First-principles data

Formula, Space group, Case, Method, Result, expt.
Co-Ni-Al compound CoNiAl2, "P2/m, #10", under biaxial strain of +1.5% in the (010) plane, PBE, DOS within ~0.2 eV of EF 0.681 states/eV per atom; average electron speed at the Fermi level 3.429 10⁵ m/s; spin polarization near the Fermi level -39.97 %; max. atomic spin moment ms 0.838 μB; E_strain 4.156 meV per atom; ⟨σ∥⟩ (tension positive) 3.789 GPa, -
niobium molybdenum sulfide NbMoS4, -, "2D sheet, uniaxial strain of +3% in the sheet plane, transverse to the shortest primitive vector, no Poisson relaxation", r2SCAN, DOS within ~0.2 eV of EF 0.424 states/eV per atom, -
fcc Co, -, -, optB88-vdW, DOS within ~0.2 eV of EF 1.144 states/eV per atom; average electron speed at the Fermi level 3.725 10⁵ m/s; spin polarization near the Fermi level -73.15 %; max. atomic spin moment ms 1.594 μB, "Co (cubic close-packed (fcc), nanocrystalline, Fm-3m): ordered moment 1.8 μB (film, 21.6 nm, for Co, 300 K, SQUID magnetometry)"
Zr4Al2SbP, Pm, -, PBEsol, DOS within ~0.2 eV of EF 0.337 states/eV per atom, -
Pd-Ag-Au-In compound PdAgAuIn, "P3m1, #156", -, optB86b-vdW, DOS within ~0.2 eV of EF 0.340 states/eV per atom; average electron speed at the Fermi level 8.867 10⁵ m/s, -
Li-Ti-Zr compound LiTiZr2, "Pmm2, #25", pressurized to 6 GPa, LDA, DOS within ~0.2 eV of EF 1.270 states/eV per atom; average electron speed at the Fermi level 2.446 10⁵ m/s, -
CoPdGeSi, "Pm, #6", -, WC, DOS within ~0.2 eV of EF 0.378 states/eV per atom, -
iridium nitride Ir2N, "P63/mmc, #194", -, LDA (VWN), DOS within ~0.2 eV of EF 0.935 states/eV per atom, -
Ge2Si3C3Sn2, "P3m1, #156", under biaxial strain of +1% in the (0001) plane, rev-vdW-DF2, DOS within ~0.2 eV of EF 0.166 states/eV per atom; E_strain 2.191 meV per atom; ⟨σ∥⟩ (tension positive) 2.203 GPa, -
Li-Zn compound Li3Zn, "Fm-3m, #225", -, r2SCAN, DOS within ~0.2 eV of EF 0.418 states/eV per atom; average electron speed at the Fermi level 8.085 10⁵ m/s, -
Mn-Rh-Ni-Sn compound MnRhNiSn, "F-43m, #216", -, LDA, DOS within ~0.2 eV of EF 0.769 states/eV per atom; average electron speed at the Fermi level 3.845 10⁵ m/s; spin polarization near the Fermi level -31.14 %; max. atomic spin moment ms 3.439 μB, -
Nb-Ti compound NbTi, "Pm-3m, #221", lattice parameters set to NbRu values, PBE, DOS within ~0.2 eV of EF 1.770 states/eV per atom; average electron speed at the Fermi level 4.248 10⁵ m/s, -